| Compound | Symmetry | System | Functional | Remark | Result | measured |
|---|---|---|---|---|---|---|
| tetragonal Fe₂CsAs₂ | I4/mmm, no. 139 | (001) face | r2SCAN | - | ionization potential 1.04 eV | - |
| monoclinic lithium orthotantalate | P2/c, no. 13 | - | HSE06 | - | V/N 9.3 Å^3/atom | Li3TaO4 (C2/c): volume = 9.43 Å³/atom (293 K, diffraction) |
| orthorhombic Mn₃YBa₂O₇ | Pmmm, no. 47 | - | PBEsol | - | maximum local magnetic moment 3.21 Bohr magnetons; magnetic polarization J 0.00 T; absolute DOS spin polarization at EF 0.00 %; magnetic energy difference ΔE = E_other − EFM (lowest-energy other order) -78 meV per magnetic atom | - |
| arsenopyrite-type RuSbTe | - | - | r2SCAN | - | V/N 22.3 Å^3/atom | - |
| triclinic V₅MgO₁₂ | P1, no. 1 | - | r²SCAN+U | the magnetic order is undecided | maximum local magnetic moment 1.49 Bohr magnetons; magnetic polarization J 0.14 T; magnetic energy difference ΔE = E_other − EFM (lowest-energy other order) 1 meV per magnetic atom | - |
| Ti2Ge | P63/mmc | - | r2SCAN | - | calculated bandgap 0.00 eV | - |
| stannite GaZn₂CuS₄ | - | - | a thermal average over PBEsol's bands (fitted to HSE06's) | - | electron conductivity effective mass (HSE06) 0.213 m_e | - |
| BaAg4Al6 | P-6m2 | - | r2SCAN | - | net magnetic moment μ 0.00 μ_B/atom | - |
| monoclinic SnCdAsP | Cc, no. 9 | (021) face | r2SCAN | - | γ_surf 0.62 J m-2 | - |
| Sr3Nb2O8 | R-3m | - | a calculation of effective masses (r²SCAN on HSE06's structure, without spin-orbit coupling) | - | vertical energy spacing from the valence band edge to the next band below 0.22 eV | - |
| cubic rubidium hexaiodostannate | - | - | r2SCAN | - | bulk modulus 11 GPa | - |
| monoclinic ordered In₀.₂₅Ga₀.₇₅N | Cm, no. 8 | - | r²SCAN with independent particles and G0W0's gap | - | polarization anisotropy of the absorption onset 0.14 eV; independent-particle electronic dielectric constant 5.31; maximum theoretical power conversion efficiency (PCE) of a solar absorber layer 500 nm thick 13.9 %; α(589 nm) 0.00 per μm | - |
| trigonal Al₂Zn | P3̄m1, no. 164 | - | Meep, on r²SCAN+D4 | - | wire-grid polarizer extinction ratio at 365 nm 31.3 dB; wire-grid transmission for the passed polarisation at 365 nm 87 % | - |
| orthorhombic AlCuSeS | I2₁2₁2₁, no. 24 | - | r²SCAN with independent particles and HSE06's gap, where absorption reaches 1 per μm | - | E(α = 1 μm⁻¹) 2.84 eV | - |
| orthorhombic Sn₄Ag₄Ho₃ | Immm, no. 71 | - | Meep, on r²SCAN | - | wire-grid polarizer extinction ratio at 193 nm 12.4 dB; wire-grid transmission for the passed polarisation at 193 nm 26 % | - |
| Nb4Ru | C2/m | (010) surface | r2SCAN | - | γ_surf 2.43 J m-2 | - |